C18H14N4O6Zn (P-1, no. 2) was studied in r2SCAN+rVV10, where its mean atomic volume equals 9.3 A^3/atom. As measured, C18H14N4O6Zn (P-1) has a volume of 9.82 Å³/atom (296 K, diffraction).
ZrTi3Zn4 intermetallic (P4/mmm, no. 123) was studied in r2SCAN meta-GGA, where its mean atomic volume equals 16.1 A^3/atom.
Sc2Fe3Al (R-3m) was studied in r2SCAN meta-GGA, where its mean atomic volume equals 15.3 A^3/atom.
Within r2SCAN+rVV10, the francium magnesium phosphide FrMg4P3 (P4/mmm, no. 123) is found to have a mean atomic volume of 25.2 A^3/atom.